Benchmark for RbMn4(PO4)3 (Pnnm)

Volume
- calculated, r²SCAN+U: 13.42 Å³/atom
- lab: 13.31 Å³/atom (diffraction)